r²SCAN predicts that Ca3NAs (#194) has an average volume per atom of 22.0 Å³ per atom. Experiment gives Ca3NAs (Pnma) a volume of 21.54 Å³/atom (diffraction).